Calculated properties

At the WC level, CaMgZn2Se4 (Amm2) shows a volume of 27.9 Å³/atom.
When Mn1 Ni1 (P4/mmm) is measured, the volume is 11.89 Å³/atom (diffraction). According to PBEsol, Mn1 Ni1 (P2/m) (remark: doubtful) has a volume of 10.8 Å³/atom.
At the PBEsol level, ZrTiN (C2/m) shows a volume of 14.0 Å³/atom.
According to r2SCAN, BaPtAuAsSb (P4/nmm) has a volume of 23.7 Å³/atom.
At the MACE-MPA-0 (machine-learned potential) level, Fe2Ir2Rh2Pt3 (Cm) (remark: not the ground state) shows a volume of 14.3 Å³/atom.
According to MACE-MPA-0 (machine-learned potential), Ga1 O3 Sc1 (P6_3cm) has a volume of 11.2 Å³/atom.
According to PBEsol, Al1 Bi4 Pb1 Sr2 (Pmma) has a volume of 29.5 Å³/atom.
At the PET-OMat-S (machine-learned potential) level, Al1 Ga3 N4 (Cm) shows a volume of 11.5 Å³/atom.